First-principles data

Formula & Symmetry & System & Functional & Remark & Result & lab value \\
\hline
H3OBr & - & neutral Br vacancy in a sheet, 35-atom cell & r²SCAN+D3(BJ)-ATM & doubtful & ionization energy 4.66 eV & - \\
SnSi5C4Ge2 & Pmm2 & neutral germanium on the tin site, simulation box of 48 atoms & r2SCAN meta-GGA & - & mean density of states in a window of roughly ±0.4 eV centred on EF 0.107 states/eV per atom & - \\
LiZnCl3 & C2/m & neutral Cl interstitial, 30-atom cell, from the pure elements & HSE06+D3(BJ) & doubtful: it includes the strain energy of another functional's geometry & defect formation energy 1.13 eV & - \\
CrAlF6 & R-3 & (11-20) surface plane, 7.4 Å thick film & DFT (PBEsol) & - & E_vac − E_CBM 6.47 eV & - \\
B1 MgTe & - & - & HISS & - & calculated energy gap 1.39 eV & MgTe (F-43m): band gap 3.5 eV (quoted in the Experimental column of Table 1) \\
Ni & Fm-3m & (3 1 1) surface plane, 11.5 Å thick film & r2SCAN meta-GGA & - & magnetic moment 0.74 Bohr magnetons per atom & - \\
La2Au4Ga3Sb & P-4m2 & neutral gallium-site vacancy (5-fold site), 30-atom supercell, elemental reference states & r2SCAN meta-GGA & - & defect formation energy 1.29 eV & - \\
V5RhPt4 & P4/mmm & (110) surface, 7.6 Å film & vdW-DF3-opt1 & - & electron work function 5.01 eV & - \\
W2MoReS8 & Imm2 & antimony substituting for tungsten, site fraction 1/4 & SG4 & doubtful: the average over energy may be far from the value at the Fermi level itself, and can even change the other way & mean density of states in a window of roughly ±0.4 eV centred on EF 0.372 states/eV per atom & - \\
RbCoO6I & P312 & neutral oxygen self-interstitial, simulation box of 27 atoms & r2SCAN meta-GGA & - & max. displacement of host atoms 0.810 angstrom & - \\
Ru3IrNiAl5 & P4mm & Pt substituting for Ni, 1 in 4 & DFT (PBEsol) & - & energy of substitution -0.82 eV & - \\
Y2NiPd7P4 & P-1 & near configuration & r2SCAN meta-GGA & - & mean density of states in a window of roughly ±0.4 eV centred on EF 0.393 states/eV per atom; pair interaction energy E_int (negative values indicate attraction) -0.049 eV & - \\
CaPbSn2Te3S & C2/m & - & MACE-MPA-0 (machine-learned potential) & - & average volume per atom 32.1 Å³/atom & - \\
NaBaHgBi & F-43m & (1 1 0) surface plane, 8.5 Å thick film & HSE06 hybrid DFT & - & calculated minimum vertical band gap 0.694 eV & - \\
CaScAu4 & P4/mmm & platinum substituting for gold (next to 5 Au, 4 Ca and 1 Sc), site fraction 1/16 & r2SCAN meta-GGA & - & energy of substitution 0.07 eV & - \\
Mn4GeS8 & - & (001) film, about 14 Å thick (on the ordered crystal's own axes), with Se for the outermost S & DFT (PBEsol) & - & nearest-neighbor distance averaged over all atoms 2.232 angstrom; separation of the outermost nuclei along the surface normal 12.38 angstrom; nearest-neighbour distance from a substitution site to the rest of the slab 2.295 angstrom & - \\
Pt5Au & P4/mmm & (1 1 0) surface plane, 9.9 Å thick film & LDA (VWN) & doubtful: it includes the strain energy of another functional's geometry & surface energy per unit area 2.27 J/m2 & - \\
MgIn2Po4 & I-42m & (1 0 1) surface plane, 11.4 Å thick film & r2SCAN meta-GGA & - & surface energy per unit area 0.33 J/m2 & - \\
Zr2ZnC & Cmcm & (001) surface, 9.1 Å film & DFT (PBEsol) & - & electron work function 3.85 eV & - \\
La2GaTe & Cmcm & (0 0 1) surface plane, 8.7 Å thick film & r2SCAN meta-GGA & - & mean density of states in a window of roughly ±0.2 eV centred on EF 0.779 states/eV per atom & - \\
MgPd3P & - & (010)-oriented film, approximately 8 Å thick, indexed in the ordered unit cell, with Zn on the outermost Mg sites & HSE06 hybrid DFT & - & mean density of states in a window of roughly ±0.2 eV centred on EF 0.359 states/eV per atom & - \\
RuCoPbO6 & P312 & - & CHGNet 0.3.0 (machine-learned potential) & - & lowest Γ-point phonon frequency excluding acoustic modes (imaginary reported as negative) 25.32 cm-1 & - \\
NiAsO2 & P1 & neutral oxygen-site vacancy (site 1 of 4), 32-atom supercell, elemental reference states & DFT (PBEsol) & not the ground state; doubtful & defect formation energy 2.44 eV & - \\
SrLaNiO4 & Cmcm & titanium substituting for lanthanum, site fraction 1/4 & DFT (PBEsol) & doubtful & energy of substitution 1.51 eV & - \\
RaCoO6At & P312 & (11-20) surface plane, 5.2 Å thick film & PET-MAD-S 1.6 (machine-learned potential) & - & surface energy per unit area 0.77 J/m2 & - \\
RbKPtTe2 & Imm2 & - & SOGGA11 & - & calculated energy gap 1.22 eV & - \\
Co4Cu & R-3m & - & MS-B86bl & doubtful: it includes the strain energy of another functional's geometry & ΔHf 0.02 eV atom⁻¹ & - \\
LaPt4CuAlGa & P2/m & - & DFT (PBEsol) & - & mean density of states in a window of roughly ±0.4 eV centred on EF 0.420 states/eV per atom; mixing enthalpy with respect to R-3m LaPt4CuAl2 and R-3m LaPt4CuGa2 -0.766 meV atom⁻¹ & - \\
AmOCl & P4/nmm & (1 0 1) surface plane, 13.6 Å thick film & HSEsol & - & largest local magnetic moment (spin contribution) 5.387 Bohr magnetons & - \\
Ca2ZrSnS6 & P2_1/c & (0 1 0) surface plane, 14.0 Å thick film & PBE0@PBE & - & E_vac − E_CBM 4.58 eV & - \\
Rb2KTa2NbO9 & P3m1 & - & DFT (PBEsol) & - & static εr 72.1 & - \\
Sn2BiSbSe5 & Cm & (0 1 0) surface plane, 5.8 Å thick film & HSE06 hybrid DFT & - & calculated energy gap 1.61 eV & - \\